DFT results

rVV10 run on C26H18Se2 [P-1], at 2 GPa finished: cell volume per atom = 9.4 Å^3/atom [measured: C26H18Se2 (P-1) at ambient pressure: volume 11.06 Å³/atom (292 K, diffraction)]
HSE06 run on Co2 Hf1 Ir2 Pb2 Zr1 [#115] (remark: doubtful: it relaxed to a cell whose proportions differ from the given one's by over 8%) finished: cell volume per atom = 17.2 Å^3/atom
EAM (force field) run on Al1 Cu1 Pd2 [#123] (remark: doubtful: it relaxed to a cell whose proportions differ from the given one's by over 8%) finished: cell volume per atom = 14.6 Å^3/atom
HSE06 run on Sn3Cu2AgS8 [R-3m] finished: cell volume per atom = 21.8 Å^3/atom
BEEF-vdW run on Ag3 Pt2 Y3 [#189] finished: cell volume per atom = 22.6 Å^3/atom
PET-OMAD-S (machine-learned potential) run on ordered W0.5Mo0.5O3 [#156], P3m1-type order, 33% pairs of dissimilar atoms finished: cell volume per atom = 14.0 Å^3/atom
HSE06 run on Rh3 Si2 Y1 [#191] finished: cell volume per atom = 15.7 Å^3/atom
PBEsol run on F7 Ga1 Rb1 Sc1 [#38], uniaxially strained by +1.2% along [001] finished: cell volume per atom = 13.5 Å^3/atom
r2SCAN+SOC run on hexagonal Ta2N [#162], uniaxially strained by +1.2% along [1-100] finished: cell volume per atom = 13.3 Å^3/atom
rVV10 run on Pd2Se3 [R-3m] finished: cell volume per atom = 20.3 Å^3/atom
r2SCAN run on As3 Ga5 N1 P1 [#44] finished: cell volume per atom = 19.6 Å^3/atom
r2SCAN+rVV10 run on C18H12CuS12 [#2], +0.75% (010) biaxial strain finished: cell volume per atom = 12.5 Å^3/atom [measured: unstrained C18H12CuS12 (P-1): volume 12.90 Å³/atom (293 K, diffraction)]
r2SCAN run on Sc4NiIn3 [P4/mmm], no spin finished: cell volume per atom = 20.7 Å^3/atom
PET-OMat-S (machine-learned potential) run on HfV3Mg2C2 [P3m1] finished: cell volume per atom = 14.7 Å^3/atom
MACE-MPA-0 (machine-learned potential) run on NiCo6Al [P4/mmm] finished: cell volume per atom = 11.2 Å^3/atom
GFN1-xTB (tight binding) run on Al4 As4 P1 Sb1 [#44], at 8 GPa finished: cell volume per atom = 20.9 Å^3/atom
PET-OMat-S (machine-learned potential) run on Cu1 Gd1 S1 Te1 [#166] finished: cell volume per atom = 24.2 Å^3/atom
r2SCAN run on Ag3 Bi1 Se4 [#215] finished: cell volume per atom = 28.3 Å^3/atom
r2SCAN+D3(BJ) run on Se2 Sn1 [#166] finished: cell volume per atom = 26.7 Å^3/atom [measured: Se2 Sn1 (P-3m1): volume 25.73 Å³/atom (diffraction)]
PET-OMat-S (machine-learned potential) run on Ca2 Mn1 S3 [#12], at 2 GPa finished: cell volume per atom = 20.6 Å^3/atom
HSE06+D3 run on C6H6In2F2O4 [P-1], at 1 GPa finished: cell volume per atom = 10.5 Å^3/atom
AM05 run on La1 O6 Sn2 Ta1 [#148] finished: cell volume per atom = 15.3 Å^3/atom
N12 run on Ga4SbAs3 [Cm], -1.5% uniaxial strain along [001] finished: cell volume per atom = 23.8 Å^3/atom
r2SCAN run on Ga1 In1 O4 Zn1 [#160], -1.5% (11-20) biaxial strain finished: cell volume per atom = 11.6 Å^3/atom
r2SCAN run on K1 O1 [#64], uniaxially strained by +0.75% along [100] finished: cell volume per atom = 18.9 Å^3/atom [measured: unstrained K1 O1 (Cmce): volume 19.10 Å³/atom (diffraction)]
GFN1-xTB (tight binding) run on Ga3AlSbAs3 [P3m1] finished: cell volume per atom = 24.6 Å^3/atom
r2SCAN run on Ag1 As1 Li2 S3 Se1 [#8] finished: cell volume per atom = 21.8 Å^3/atom
PBEsol run on Be3 Hg2 Se3 Te2 [#8], uniaxially strained by -1% along [010] finished: cell volume per atom = 23.0 Å^3/atom
HSE06 run on Co4 Ta5 W1 [#123] (remark: doubtful: a missing or small moment may come from starting with too little spin, or none) finished: cell volume per atom = 14.5 Å^3/atom
PBEsol run on Ga3Al3P4N2 [P3m1] finished: cell volume per atom = 16.8 Å^3/atom
PBEsol run on Cs1 O2 Y1 [#194], at 10 GPa finished: cell volume per atom = 16.4 Å^3/atom
HSE06 run on Y3Os2Au [P4/mmm] finished: cell volume per atom = 20.7 Å^3/atom